Calculated properties

With r2SCAN+D4, we obtain for Be2Zn3Te5 (R3m, #160) an average volume per atom of 25.9 Å³/atom.
Calculations on pyrochlore Lu2Sn2O7 (under 4 GPa pressure) with DFT (r2SCAN) yield an average volume per atom of 12.2 Å³/atom.
Calculations on C22H24Se4 (P-1, #2) with r2SCAN+rVV10 yield an average volume per atom of 10.3 Å³/atom.
With PET-MAD-S 1.6 (machine-learned potential), we obtain for In2BiS4 (Imma) (remark: doubtful: it relaxed to a cell whose proportions differ from the given one's by over 8%) an average volume per atom of 25.9 Å³/atom.
Calculations on TaVP2O10 (P4mm, #99) (under 6 GPa pressure) with DFT (PBEsol) yield an average volume per atom of 11.0 Å³/atom.
Calculations on C7H5N (Pc, #7) with rVV10 yield an average volume per atom of 10.2 Å³/atom. Experiment gives it a volume of 10.72 Å³/atom (135 K, diffraction).
With HSE06+D3(BJ), we obtain for C11H17NO3 (P1, #1) (under 2 GPa pressure) an average volume per atom of 7.5 Å³/atom. In experiments on C11H17NO3 (P1) at ambient pressure, the volume is 8.79 Å³/atom (150 K, diffraction).
Calculations on Mn2MoN (R3m, #160) with N12 yield an average volume per atom of 10.4 Å³/atom.